Calculated properties

Q: What does r2SCAN give for MnFe2Ir (P4/mmm)?
A: The Mn 3d orbital occupancy per atom is 5.5, the occupied Mn 3d band center relative to the Fermi level is -3.55 eV, the Fe 3d orbital occupancy per atom is 6.7, the occupied Fe 3d band center relative to the Fermi level is -2.95 eV, the Ir 5d orbital occupancy per atom is 8.2 and the occupied Ir 5d band center relative to the Fermi level is -3.44 eV.

Task: estimate the r2SCAN result for Hf4Ni3Cu (Pmm2).
Answer: imaginary dielectric function ε2 (interband only) at 3 eV 12 and imaginary dielectric function ε2 (interband only) at 5 eV 9.4

Q: What does r2SCAN+rVV10 give for Tl2HgO2 (P21/c)?
A: The average volume per atom is 21.1 Å³/atom.

Q: What does r2SCAN+rVV10 give for Cs2KNbBr6 (C2/m)?
A: The magnetic moment at the Nb site is 1.35 μB.

Q: What does r2SCAN give for TiCuZnGa (Pmmm)?
A: The Ga 4s orbital occupancy per atom is 1.4, the occupied Ga 4s band center relative to the Fermi level is -6.61 eV, the Ga 4p orbital occupancy per atom is 2.8 and the occupied Ga 4p band center relative to the Fermi level is -3.16 eV.

Q: What does r2SCAN give for dichromium phosphide (Cr2P) (P-62m)?
A: The average volume per atom is 13.2 Å³/atom.
Measurements on Cr2P (Imm2) find a volume of 12.10 Å³/atom (diffraction).

Q: What does r2SCAN+rVV10 give for MnSAt (Pmmn)?
A: The electric field gradient Vzz at Mn is -1.01 ×10²¹ V/m², the EFG asymmetry parameter η at the Mn site is 0.53, the Mn quadrupolar coupling constant CQ (absolute value) is 8.10 MHz, the highest NQR transition frequency for Mn is 2.31 MHz, the electric field gradient Vzz at S is -4.45 ×10²¹ V/m² and the EFG asymmetry parameter η at the S site is 0.73.

Task: estimate the r2SCAN+U+rVV10 result for CsNaMnCl6 (P312).
Answer: electric field gradient Vzz at Cl 20.6 ×10²¹ V/m², EFG asymmetry parameter η at the Cl site 0.10, Cl quadrupolar coupling constant CQ (absolute value) 40.8 MHz and highest NQR transition frequency for Cl 20.4 MHz